Calculations on ZrWO<sub>5</sub> in Pmn2<sub>1</sub>, No. 31 with PBEsol yield a volume per atom of 14 Å^3/atom.
With MACE-MPA-0 (machine-learned potential), we obtain for SnGe<sub>2</sub>Te<sub>3</sub> in C2/m, No. 12 a volume per atom of 29 Å^3/atom.
In the lab, unstrained GaN (P63mc) shows a volume of 11.52 Å³/atom (diffraction). Calculations on α-GaN (+2% biaxial strain parallel to (0001)) with LDA yield a volume per atom of 12 Å^3/atom.
With optB88-vdW, we obtain for Au<sub>3</sub>Ag<sub>4</sub>In<sub>5</sub> in Cm, No. 8 (-1.5% biaxial strain parallel to (010)) a volume per atom of 21 Å^3/atom.
Experiment gives Li3As (P63/mmc) a volume of 16.27 Å³/atom (diffraction). Calculations on Li<sub>3</sub>As in P6/mmm, No. 191 with PBE yield a volume per atom of 22 Å^3/atom.
Experimentally, NaBF4 (Cmcm) has a volume of 12.11 Å³/atom (diffraction). With PBE+D3(BJ), we obtain for orthorhombic NaBF<sub>4</sub> (remark: doubtful: the cell isn't fully relaxed) a volume per atom of 12 Å^3/atom.
With PBEsol, we obtain for Ca<sub>3</sub>Hf<sub>3</sub>Cd<sub>2</sub>C<sub>2</sub> in P-4m2, No. 115 a volume per atom of 21 Å^3/atom.
With SevenNet-l3i5 (machine-learned potential), we obtain for Ni<sub>3</sub>Bi<sub>4</sub> in C2/m, No. 12 a volume per atom of 21 Å^3/atom.
In the lab, Sb (R-3m) shows a volume of 30.21 Å³/atom (299 K, diffraction). Calculations on Sb in Im-3m, No. 229 with PBEsol yield a volume per atom of 26 Å^3/atom.
With vdW-DF-C09, we obtain for HfAg5Sn2 in Pmm2 a volume per atom of 19 Å^3/atom.
With rev-vdW-DF2, we obtain for CuSb<sub>4</sub>AlTe<sub>8</sub> in C2/m, No. 12 (+2% uniaxial strain parallel to [010]) a volume per atom of 30 Å^3/atom.
With MACE-MPA-0 (machine-learned potential), we obtain for MgZnGeSb2 in P-6m2 (at 1.5 GPa) a volume per atom of 26 Å^3/atom.
With PBE+D3(BJ), we obtain for ZrSe2 in P-3m1 (+1% uniaxial strain along [1-100]) a volume per atom of 24 Å^3/atom.
Calculations on PbZnS<sub>2</sub> in P3m1, No. 156 with PBEsol yield a volume per atom of 25 Å^3/atom.
Calculations on ScCu<sub>2</sub>InO<sub>4</sub> in C2/m, No. 12 (-1% biaxial strain parallel to (001)) with LDA yield a volume per atom of 13 Å^3/atom.
With EAM (force field), we obtain for Zr<sub>5</sub>CuPb<sub>3</sub> in P6<sub>3</sub>/mcm, No. 193 (remark: doubtful: it relaxed to a cell whose proportions differ from the given one's by over 8%) a volume per atom of 26 Å^3/atom.